First-principles data

With PET-OMat-S (machine-learned potential), we obtain for MoCrO6 (P4mm) a volume of 14.6 Å³ per atom.

With HSE06@PBE, we obtain for Sn2Ge3SiN8 (Cm) (-2.4% uniaxial strain parallel to [001]) a calculated minimum vertical band gap of 2.469 eV.

With SevenNet-0 (machine-learned potential), we obtain for Co2GeSi (P21) (-0.5% (001) biaxial strain) a volume of 11.6 Å³ per atom.

Calculations on BeK4PAs (R3m) (under +1.12% shear between [1-100] and [0001]) with HSE06@PBE yield a calculated VBM–CBM gap of 1.59 eV.

Calculations on Zr2MoSe6 (C2/m) with rVV10 (remark: not the ground state) yield a calculated VBM–CBM gap of 0.00 eV.

Calculations on NbTaN2 (P4/mmm) with SCAN (remark: doubtful: it includes the strain energy of another functional's geometry) yield an E_f of -1.01 eV per atom.

With PBEsol, we obtain for HfSi5N8 (R-3m) a bulk elastic modulus of 266 GPa.

With r²SCAN, we obtain for In3GaP4 (R3m) an average electron effective mass of 0.11 m0.

With revPBE, we obtain for B2 RuHf (Pm-3m) a volume of 17.4 Å³ per atom. Experiment gives it a volume of 16.90 Å³/atom (diffraction).

Calculations on W5Mo3N8 (Cm) with LDA yield an average DOS within approximately ±0.4 eV of the Fermi level of 0.391 states/eV per atom.

Calculations on TaCuAl10 (R-3) with r²SCAN yield a calculated density of 4.569 g cm⁻³, a ⟨dNN⟩ of 2.717 Å, an a-axis lattice constant of 4.952 Å, a c of 26.40 Å and an average Ta-site bond length (12 nearest neighbors) of 2.815 Å.

Calculations on awaruite (FeNi3) with PBE yield an E_f of -0.10 eV per atom.

With PBEsol, we obtain for FeRuPr2Si2 (P-4m2) (remark: doubtful) an E_f of -0.69 eV per atom.

With PBEsol, we obtain for a two-dimensional structure of MoReS4 an a-axis lattice constant of 3.083 Å, a unit-cell parameter b of 5.455 Å, a ⟨dNN⟩ of 2.378 Å, a thickness between the outermost atoms of 3.296 Å, a min. Mo–1NN distance of 2.391 Å and a longest center-to-vertex distance in the Mo coordination polyhedron of 2.440 Å.

Calculations on anti-K2NiF4-type Sr4P2O (+4.5% equibiaxial strain in (001), other strain components zero) with PBE (remark: doubtful) yield an energy difference ΔE with respect to the unstrained lattice of 36.79 meV atom⁻¹.

With PBEsol, we obtain for Ni2Co4Fe3Si3 (P-3m1) an average DOS within approximately ±0.4 eV of the Fermi level of 0.896 states/eV per atom, a spin polarization P close to the Fermi level of -50.68 % and a highest spin magnetic moment among all atomic sites of 2.736 μB.

With PET-OMat-S (machine-learned potential), we obtain for Ni2Pt2SiGe3 (Pm) (remark: without LO-TO splitting) a top zone-centre optical mode of 406 cm^-1.

With Stillinger-Weber (force field), we obtain for 8H-ZnS (+1% (10-10) biaxial strain) an energy difference ΔE with respect to the unstrained lattice of 1.116 meV atom⁻¹ and a ⟨σ∥⟩ (tension positive) of 0.900 GPa.

Calculations on NbTaK2O6 (P4/mmm) (under 15 GPa) with PBE yield a calculated minimum vertical band gap of 2.120 eV.

Calculations on LuTaO4 (P-4m2) with MACE-MPA-0 (machine-learned potential) (remark: without LO-TO splitting) yield a top zone-centre optical mode of 657 cm^-1.

With PBE+D3, we obtain for Al4GaBN6 (Cm) a calculated VBM–CBM gap of 3.45 eV.

With PBEsol, we obtain for Mo2NbSe4 (C2/m) an E_f of -0.58 eV per atom.

With r²SCAN, we obtain for CaKCO3F (P-6m2) (+2% equibiaxial strain in (0001), other strain components zero) a ⟨dNN⟩ of 1.779 Å, a min. K–1NN distance of 2.809 Å and a longest center-to-vertex distance in the K coordination polyhedron of 2.995 Å.

With PBEsol, we obtain for InCoO3 (Pm-3m) an average DOS within approximately ±0.2 eV of the Fermi level of 0.737 states/eV per atom, a spin polarization P close to the Fermi level of -71.48 % and a highest spin magnetic moment among all atomic sites of 1.285 μB.

With PBE, we obtain for AgCo (P-6m2) a volume of 14.6 Å³ per atom.

With LDA, we obtain for SnCuAg2 (Pm) (remark: doubtful: it includes the strain energy of another functional's geometry) an E_f of 0.09 eV per atom.

With HSE06@PBE, we obtain for MgCdZnO3 (P3m1) (+2% biaxial strain in the (11-20) plane) a calculated VBM–CBM gap of 2.49 eV.

With PBE, we obtain for In2NSb (Pmn21) a volume of 24.1 Å³ per atom.

With PBE+D3(BJ), we obtain for WSeTe (Pm) (-1% (001) biaxial strain) an average DOS within approximately ±0.4 eV of the Fermi level of 0.289 states/eV per atom, an energy difference ΔE with respect to the unstrained lattice of 2.719 meV atom⁻¹ and a ⟨σ∥⟩ (tension positive) of -1.957 GPa.

With PBE, we obtain for wurtzite GaN (P63mc) (remark: without LO-TO splitting) a top zone-centre optical mode of 653 cm^-1. Experiment gives it a highest zone-centre phonon of 692 cm⁻¹ (300 K, inelastic x-ray scattering).

With rVV10, we obtain for HfTa2Nb2Si5 (R3m) (remark: doubtful: it includes the strain energy of another functional's geometry) an E_f of -0.13 eV per atom.

With PBEsol, we obtain for Zn3MgO4 (P3m1) (-3% uniaxial strain parallel to [0001]) (remark: doubtful) a static dielectric constant of 8.8.